DFT results

- Ta$_3$Si$_2$ [P4/mbm], neutral antisite Ta on the Si sublattice (Ta$_\text{Si}$), simulation box of 30 atoms: DFT-r2SCAN density of states N(E) averaged over approximately E$_F$ ± 0.4 eV 0.474 states/eV per atom
- Hf$_{10}$ZrTiSn$_4$Ge$_2$ [Imm2]: SevenNet-0 (machine-learned potential) ω$_{max}$(Γ) of the simulation cell 246.0 cm⁻¹, enthalpy of mixing ΔH$_{mix}$ from the Amm2 end members Hf$_5$ZrSn$_2$Ge and Hf$_5$TiSn$_2$Ge 4.607 meV per atom
- YGaO$_3$ [R-3c]: DFT (LDA) average electron effective mass 0.55 m₀
- (100) TaCoNi surface [I4mm], 6.2 Å thick layer: DFT-PBEsol net magnetic moment μ 0.13 μB/atom
- Nb2AlC MAX phase [P63/mmc], Ca substituting for Nb, 25% Ca: DFT-PBEsol density of states N(E) averaged over approximately E$_F$ ± 0.4 eV 0.548 states/eV per atom
- Sc3ZnN [R-3c], (10-10) surface, 7.1 Å film: optB88-vdW (remark: doubtful: it includes the strain energy of another functional's geometry) surface energy 2.06 J m-2
- Ba$_2$Pd$_4$Zn$_3$Ga [P-4m2], neutral antisite Zn on the Pd sublattice (Zn$_\text{Pd}$) (site 3 of 3), 30-atom supercell, referenced to the pure elements: DFT-PBEsol ΔE$_f$ 0.99 eV
- Ru$_3$PtAl$_4$ [R-3m]: mBEEF (remark: doubtful: it includes the strain energy of another functional's geometry) enthalpy of formation -1.03 eV per atom
- gamma-Ba$_4$Ta$_2$O$_9$ [P6$_3$/m]: DFT (LDA) (remark: doubtful: it includes the strain energy of another functional's geometry) enthalpy of formation -3.33 eV per atom
- Pb$_7$STe$_6$ [C2/m], Sn substituting for Pb (Sn$_\text{Pb}$) (site 4 of 4), 1-in-21 replacement: SCAN+rVV10 (remark: doubtful: it includes the strain energy of another functional's geometry) substitution energy E$_{sub}$ 0.32 eV
- AlInN2 [Cmmm]: r2SCAN+D3(BJ) volume per atom 13.3 Å^3/atom
- (101) CoIn$_2$ surface [I4/mcm], 4.2 Å thick layer: DFT-PBEsol (remark: doubtful: the cells may differ in a second way, such as a distortion that only some of them made, so their differences needn't come from the stated change) surface energy 0.99 J m-2
- (110) TaRu$_3$Al$_2$ surface [P4/mmm], 6.5 Å thick layer: PBEsol+DMFT highest long-lived on-site d-electron moment in the paramagnetic (PM) phase 0.162 Bohr magnetons, largest equal-time local magnetic moment of any d shell 1.479 Bohr magnetons, mass enhancement m*/m 1.147
- T′-phase La$_2$CuO$_4$, vanadium substituting for Cu, 1-in-5 replacement: DFT-PBEsol density of states N(E) averaged over approximately E$_F$ ± 0.4 eV 0.135 states/eV per atom, spin polarisation near the Fermi level 7.91 %, cell spin magnetic moment 0.980 Bohr magnetons, largest local spin magnetic moment μ$_{spin}$ 0.612 Bohr magnetons
- WPt$_6$Ni [P4/mmm], neutral missing Pt atom (v$_\text{Pt}$) (next to 8 Pt and 4 W), simulation box of 32 atoms: DFT-r2SCAN density of states N(E) averaged over approximately E$_F$ ± 0.4 eV 0.768 states/eV per atom, spin polarisation near the Fermi level -24.26 %, largest local spin magnetic moment μ$_{spin}$ 1.043 Bohr magnetons
- Sr2LuNbO6 [P21/c]: HISS calculated minimum vertical band gap 5.750 eV
- Zn3V2O8 [Cmce], Re substituting for V, 1 in 4: DFT (LDA) (remark: doubtful: it includes the strain energy of another functional's geometry) substitution energy E$_{sub}$ 4.92 eV
- Ag7Al [P-1], neutral B interstitial, 24-atom cell, Ag-rich: SevenNet-l3i5 (machine-learned potential) ΔE$_f$ 2.00 eV
- (010) FePt$_3$Ga surface [C2/c], 7.2 Å thick layer: HSEsol work function φ 5.13 eV
- IrInO$_4$ [P2/c], neutral antisite In on the Ir sublattice (In$_\text{Ir}$), 24-atom supercell, referenced to the pure elements: AM05 (remark: doubtful: it includes the strain energy of another functional's geometry) ΔE$_f$ -1.52 eV
- AgNO$_3$ [R-3c], Hg substituting for Ag (Hg$_\text{Ag}$), 1-in-6 replacement: r2SCAN+D4 (remark: doubtful: it includes the strain energy of another functional's geometry) substitution energy E$_{sub}$ 0.99 eV
- Cu$_3$Nb$_2$O$_8$ [P-1]: DFT-PBEsol (remark: not the ground state) length of lattice vector a 5.185 angstrom, unit cell dimension b 5.431 angstrom, lattice constant c 6.006 angstrom [lab value: a = 5.183, b = 5.483, c = 6.012 Å (300 K, synchrotron powder XRD, on the paper's own axes)]
- La2CrIr3P4 [P-4m2]: DFT-r2SCAN (remark: not the ground state) density of states N(E) averaged over approximately E$_F$ ± 0.4 eV 0.349 states/eV per atom, spin polarisation near the Fermi level 6.73 %, largest local spin magnetic moment μ$_{spin}$ 3.025 Bohr magnetons
- monoclinic Nb6C5 [C2/m], Ta substituting for Nb (site 1 of 2), 1 in 18: BEEF-vdW (remark: doubtful: it includes the strain energy of another functional's geometry) substitution energy E$_{sub}$ -0.06 eV